Simulation summary

Q: What does r²SCAN+rVV10 give for BrF$_{2}$ (space group P1)?
A: The volume is 18 Å³ per atom.

Q: What does r²SCAN+U give for MnNbI$_{5}$ (manganese niobium iodide) (space group Ama2)?
A: The volume is 45 Å³ per atom.

Q: What does r²SCAN+U+rVV10 give for MnWBr$_{5}$ (manganese tungsten bromide) (space group C222$_{1}$)?
A: The volume is 29 Å³ per atom.

Q: What does DFT (PBE) give for K$_{2}$CuVS$_{4}$ (potassium copper vanadium sulfide) (space group Fddd)?
A: The volume is 26 Å³ per atom.

Task: estimate the r2SCAN meta-GGA result for Li3CaMnN3 (space group R-3).
Answer: volume 11 Å³ per atom

Task: estimate the DFT (PBE) result for Ba$_{3}$Gd$_{2}$Sc$_{2}$O$_{9}$ (barium gadolinium scandium oxide) (space group R3).
Answer: volume 16 Å³ per atom

Q: What does r2SCAN meta-GGA give for RbCuNi$_{2}$S$_{4}$ (rubidium copper nickel sulfide) (space group Cmmm)?
A: The volume is 23 Å³ per atom.

Measurements on BiF5 (I4/m) find a volume of 15.26 Å³/atom (diffraction).
Q: What does r²SCAN+rVV10 give for bismuth pentafluoride (space group I4/m)?
A: The volume is 14 Å³ per atom.

In experiments on Na6Mg(SO4)4 (P21/c), the volume is 12.57 Å³/atom (diffraction).
Task: estimate the r²SCAN+rVV10 result for Na$_{6}$Mg(SO$_{4}$)$_{4}$ (space group P2$_{1}$/c).
Answer: volume 12 Å³ per atom

As measured, Mg3BN3 (P63/mmc) has a volume of 12.46 Å³/atom (diffraction).
Task: estimate the r2SCAN meta-GGA result for magnesium boron nitride (space group P6$_{3}$/m).
Answer: volume 13 Å³ per atom

Task: estimate the r2SCAN meta-GGA result for sodium hydrogen selenide (space group Cc).
Answer: volume 25 Å³ per atom

Task: estimate the r2SCAN meta-GGA result for Be$_{2}$MnO$_{3}$ (beryllium manganese oxide) (space group Imm2).
Answer: volume 8 Å³ per atom

Task: estimate the r2SCAN meta-GGA result for BaCrSe$_{3}$ (barium chromium selenide) (space group P2$_{1}$).
Answer: volume 28 Å³ per atom

Task: estimate the r2SCAN meta-GGA result for TlICl4 (space group P-1).
Answer: volume 40 Å³ per atom

Task: estimate the r2SCAN meta-GGA result for HfHg3 (space group Pm-3m).
Answer: volume 21 Å³ per atom

Task: estimate the r²SCAN+rVV10 result for RbCuSb$_{2}$Te$_{4}$ (space group P2$_{1}$/m).
Answer: volume 33 Å³ per atom

Task: estimate the r2SCAN meta-GGA result for La$_{3}$FeSb$_{5}$ (lanthanum iron antimonide) (space group P6$_{3}$/mcm).
Answer: volume 28 Å³ per atom

Q: What does r2SCAN meta-GGA give for CsLiTe$_{2}$ (cesium lithium telluride) (space group I4/mcm)?
A: The volume is 40 Å³ per atom.

Q: What does r2SCAN meta-GGA give for CeAg3Al6 (space group P6/mmm)?
A: The volume is 19 Å³ per atom.

Q: What does DFT (PBE) give for Sr2Ca3Mg4In (space group R-3m)?
A: The volume is 33 Å³ per atom.

Q: What does r2SCAN meta-GGA give for WMoSe$_{2}$I$_{2}$ (space group Imm2)?
A: The volume is 25 Å³ per atom.

Measurements on ReO2 (Pbcn) find a volume of 10.41 Å³/atom (diffraction).
Q: What does DFT (PBE) give for rutile-type rhenium dioxide?
A: The volume is 11 Å³ per atom.

Q: What does r²SCAN+D4 give for (H$_{3}$O)Cl$_{3}$·H$_{2}$O (space group P2$_{1}$/m)?
A: The volume is 14 Å³ per atom.

Task: estimate the r²SCAN+rVV10 result for LiCoCl$_{2}$ (lithium cobalt chloride) (space group R-3m).
Answer: volume 16 Å³ per atom